Q: What does PBEsol give for orthorhombic barium bromide (space group Pnma, #62)?
A: The atomic volume is 32.7 A^3/atom.
In the lab, it shows a volume of 33.90 Å³/atom (diffraction).

Task: estimate the PET-OMat-S+D3(BJ) (machine-learned potential) result for 2H-tungsten diselenide (+1.2% biaxial strain in the (0001) plane).
Answer: atomic volume 20.3 A^3/atom
As measured, unstrained WSe2 (P63/mmc) has a volume of 20.15 Å³/atom (diffraction).

Q: What does LDA give for NbMn (space group R-3m)?
A: The atomic volume is 14.0 A^3/atom.

Q: What does PBEsol give for L21 Mn₂SiV?
A: The atomic volume is 11.0 A^3/atom.

Q: What does PBE+D3(BJ) give for chalcopyrite copper indium diselenide (-1% uniaxial strain along [001])?
A: The atomic volume is 24.7 A^3/atom.
When unstrained CuInSe2 (I-42d) is measured, the volume is 24.24 Å³/atom (diffraction).

Q: What does PBEsol+D3(BJ) give for ordered In₀.₈Al₀.₂P₀.₆Sb₀.₄ (space group Cm, #8)?
A: The atomic volume is 27.1 A^3/atom.

Q: What does PBEsol give for AlAuIn (space group F4̄3m, #216)?
A: The atomic volume is 20.6 A^3/atom.

Task: estimate the CHGNet 0.3.0+D3(BJ) (machine-learned potential) result for ordered ZrGe₀.₅Si₀.₅O₄ (space group P3, #143) (-1.5% uniaxial strain along [11-20]).
Answer: atomic volume 24.0 A^3/atom

Task: estimate the SevenNet-l3i5 (machine-learned potential) result for Al4P3As (space group R3m) (-3% uniaxial strain along [1-100]).
Answer: atomic volume 21.1 A^3/atom

Task: estimate the PET-OMAD-S (machine-learned potential) result for MoO₅W (space group I4mm, #107).
Answer: atomic volume 17.5 A^3/atom

Task: estimate the MACE-MPA-0 (machine-learned potential) result for CuZr (space group R3̄m, #166).
Answer: atomic volume 18.4 A^3/atom

Task: estimate the LDA result for AlO₄V₂ (space group Fd3̄m, #227) (started as Imma) (remark: not the ground state; doubtful).
Answer: atomic volume 9.2 A^3/atom
Experiment gives AlO4V2 (Fd-3m) a volume of 9.82 Å³/atom (diffraction).

Q: What does GFN1-xTB (tight binding) give for ordered Sn₀.₂₅Si₁.₇₅GeC (space group P3m1, #156) (+1.6% biaxial strain in the (0001) plane)?
A: The atomic volume is 17.3 A^3/atom.

Q: What does LDA give for ThSi (space group P63/mmc)?
A: The atomic volume is 32.1 A^3/atom.
Measurements on ThSi (Pnma) find a volume of 24.08 Å³/atom (diffraction).

Task: estimate the PBEsol result for ordered Cd₀.₅Zn₀.₅Cl₂ (space group I4̄, #82) (-1% biaxial strain in the (100) plane).
Answer: atomic volume 27.6 A^3/atom

Task: estimate the PBE result for AsPPbRu (space group P3m1, #156).
Answer: atomic volume 24.8 A^3/atom

Q: What does PBEsol give for Fe₆NiPt (space group P4/mmm, #123) (+0.75% uniaxial strain along [110])?
A: The atomic volume is 11.8 A^3/atom.

Task: estimate the PBEsol result for CoCuRh4O8 (space group F-43m) (-1.5% uniaxial strain along [001]).
Answer: atomic volume 10.7 A^3/atom

Q: What does LAK give for InGa2B2N5 (space group I-4m2)?
A: The atomic volume is 9.9 A^3/atom.

Q: What does SevenNet-0 (machine-learned potential) give for NaP₅YZn₆ (space group I4mm, #107)?
A: The atomic volume is 19.2 A^3/atom.

Task: estimate the PBEsol result for ordered Hf₀.₂₅Zr₀.₇₅SiS (space group I4mm, #107).
Answer: atomic volume 16.5 A^3/atom

Q: What does PBEsol give for NiW2 (space group Fm-3m)?
A: The atomic volume is 15.5 A^3/atom.

Task: estimate the PBEsol result for CdCu3O4 (space group Pm) (+3.6% biaxial strain in the (001) plane).
Answer: atomic volume 12.0 A^3/atom

Q: What does PBEsol give for CdZnSSe (space group P3m1)?
A: The atomic volume is 23.6 A^3/atom.